Simulation summary

rock-salt MgS (Fm-3m, #225)
functional: HSE06@PBE
calculated E<sub>gap</sub>: 3.83 eV

Cu2InGaO4 (P-3m1), +2.4% uniaxial strain along [1-100]
functional: MACE-MPA-0 (machine-learned potential)
volume: 13.1 A^3/atom

LiCoO2 (P4/mmm)
functional: LDA+U
remark: doubtful
volume: 8.0 A^3/atom
experiment: LiCoO2 (R-3m): volume 8.06 Å³/atom (diffraction)

alpha-quartz SiO2 (P3221)
functional: DFT-HSE06
calculated E<sub>gap</sub>: 7.69 eV
experiment: band gap 9.0 eV (quartz, approximate)

HfZrSiGeO<sub>8</sub> (I-4m2, #119)
functional: DFT-r2SCAN
calculated min. direct gap: 5.316 eV

Ti<sub>2</sub>CoCu (Pm, #6)
functional: DFT-PBEsol
D<sub>calc</sub>: 6.849 g cm⁻³
average distance from each atom to its closest neighbor: 2.529 angstrom
lattice parameter a: 2.786 angstrom
unit-cell edge length b: 4.223 angstrom
c: 4.496 angstrom
conventional unit-cell parameter β: 90.25 deg

Sn3SiC2 (P3m1)
functional: rev-vdW-DF2
calculated E<sub>gap</sub>: 0.00 eV

Cu5AuSn2 (Amm2)
functional: DFT-PBEsol
largest Cu–ligand distance in the first coordination shell: 3.125 angstrom